Calculated properties

compound & symmetry & case & functional & volume [Å³/atom] & experimental value \\
\hline
FeO4RbSi & Cm & - & r²SCAN+U & 17.0 & - \\
AlNi2O6Sb & R3 & - & r²SCAN+U & 10.0 & - \\
iron selenide Fe2Se3 & Cc & - & BEEF-vdW & 24.9 & - \\
barium silver vanadium oxide BaAgVO4 & P-3m1 & - & r²SCAN+U & 15.8 & - \\
lithium nickel cobalt oxide Li2Ni3CoO8 & Cm & - & r²SCAN+U & 9.2 & - \\
zirconium iridium telluride ZrIrTe & P4/nmm & - & r²SCAN+rVV10 & 21.4 & - \\
calcium magnesium manganese nitride CaMgMnN2 & P-3m1 & - & r2SCAN & 12.9 & - \\
O2Te & P212121 & - & r²SCAN+D4 & 15.3 & volume = 15.23 Å³/atom (diffraction) \\
nickel palladium telluride NiPd2Te2 & P-4m2 & - & r2SCAN & 19.3 & - \\
H2NbO6U & Pc & - & r²SCAN+rVV10 & 12.0 & - \\
francium iron fluoride FrFeF3 & Ama2 & - & r²SCAN+U & 17.4 & - \\
F5O2Ti3 & Immm & - & r2SCAN & 11.5 & - \\
UPdSb & P63mc & - & r2SCAN & 23.5 & - \\
Cr-Ir-Pt compound CrIr2Pt & P3121 & - & r2SCAN & 14.1 & - \\
potassium iron cobalt arsenide KFe2Co2As4 & P2/m & - & r2SCAN & 22.8 & - \\
iron vanadium fluoride FeVF8 & C2/m & - & r²SCAN+rVV10 & 14.4 & - \\
nickel manganese selenide NiMnSe2 & R3m & - & r2SCAN & 21.9 & - \\
CrKO4P & C2/c & - & PBEsol & 13.8 & - \\
Na2MoPdAs2 & Pccm & - & r2SCAN & 20.1 & - \\
(H3O)Na3(SO4)2·H2O & P1 & no spin & r2SCAN & 13.2 & - \\
Rb4Pb2Ti3O7 & P-1 & - & r2SCAN & 23.0 & - \\
cesium rhenium iodide Cs2ReI6 & Fm-3m & - & PBE & 45.9 & - \\
Li2MgTiO4 & P4/nmm & - & r2SCAN & 8.8 & - \\
barium scandium iridium oxide Ba2ScIrO6 & Fm-3m & - & PBE & 13.8 & - \\